Computed values

Q: What does HISS give for a (001)-oriented surface of Al2V2O7 (space group C2/c) (14.5 Å film)?
A: The magnetic moment per atom is 0.18 μB per atom.

Task: estimate the r2SCAN+D3(BJ) result for a (100)-oriented surface of MgAg2SiS4 (space group I-42m) (11.0 Å film).
Answer: surface energy 0.93 J/m²

Q: What does HSE06 hybrid DFT give for LaCoN3 (space group P-1)?
A: The unit cell dimension a is 4.231 Å, the b lattice parameter is 5.392 Å, the c-axis lattice parameter is 7.033 Å, the volumetric mass density is 5.142 g/cm3, the avg. NN distance rNN is 1.657 Å and the minimum interatomic distance is 1.165 Å.

Task: estimate the r2SCAN+rVV10 result for USi3 (space group Pm-3m).
Answer: average volume per atom 16.0 A^3/atom
As measured, USi3 (Pm-3m) has a volume of 16.36 Å³/atom (diffraction).

Q: What does r2SCAN meta-GGA give for Bi substituting for Sb (BiSb) in RbGaSbH (space group P3m1) (1 in 9)?
A: The energy of substitution is 0.35 eV.

Q: What does DFT (PBEsol) give for rh-In2O3?
A: The theoretical VBM–CBM gap is 1.11 eV.
In the lab, In2O3 (R-3c) shows a band gap of 3.0 eV (corundum type, approximate).

Q: What does HSE06 hybrid DFT give for a (11-20)-oriented surface of Sc2InSe (space group P63/mmc) (7.3 Å film)?
A: The vacuum work function is 3.06 eV.

Task: estimate the HSE06 hybrid DFT result for the (001) surface of Hf2CrN3 (space group Immm) (9.2 Å film).
Answer: density of states within about 0.2 eV of the Fermi energy 0.204 states/eV per atom, spin polarization near EF 20.15 % and maximum local spin moment 2.707 μ_B

Q: What does r2SCAN meta-GGA give for a (10-10)-oriented surface of Ti3Cu4Ge2 (space group P-62m) (21.2 Å film)?
A: The vacuum work function is 3.69 eV.

Q: What does r2SCAN meta-GGA give for Ti4SnPN2 (space group P-6m2)?
A: The unit cell dimension a is 3.137 Å, the c-axis lattice parameter is 12.44 Å, the volumetric mass density is 5.782 g/cm3, the avg. NN distance rNN is 2.264 Å and the minimum interatomic distance is 2.102 Å.

Q: What does DFT (PBEsol) give for K substituting for Ba (12-fold site) in Ba8Sr6Ir (space group R-3) (1 in 16)?
A: The density of states within about 0.4 eV of the Fermi energy is 1.256 states/eV per atom.

Q: What does RPA@r2SCAN give for ordered Hf0.5Zr0.5H2S2 (space group C2/m) (remark: doubtful: the cell and its end members may not have kept one structure)?
A: The HfH2S2–ZrH2S2 mixing energy (C2/m endmembers as reference) is -0.674 meV atom⁻¹.

Q: What does DFT (PBEsol) give for Zn substituting for Al (ZnAl) (8-fold site) in MnFe4Al3 (space group P4/mmm) (1 in 12)?
A: The unit cell dimension a is 2.806 Å, the c-axis lattice parameter is 11.40 Å, the average nearest-neighbor distance at the 8-coordinate dopant site is 2.440 Å and the relative change in mean atomic volume is 0.159 %.

Q: What does HSE06 hybrid DFT give for Rh7Al (space group Fm-3m)?
A: The density of states within about 0.4 eV of the Fermi energy is 0.620 states/eV per atom.

Q: What does HSE06 hybrid DFT give for Nb2VCr21 (space group C2/m) (remark: doubtful: the reference from which the result counts may be unsound)?
A: The ΔHf is 0.94 eV per atom.

Q: What does BEEF-vdW give for a neutral Ir vacancy in Ca2IrCuN (space group P4/mmm) (30-atom cell, from the pure elements) (remark: doubtful: it includes the strain energy of another functional's geometry)?
A: The formation energy is 1.91 eV.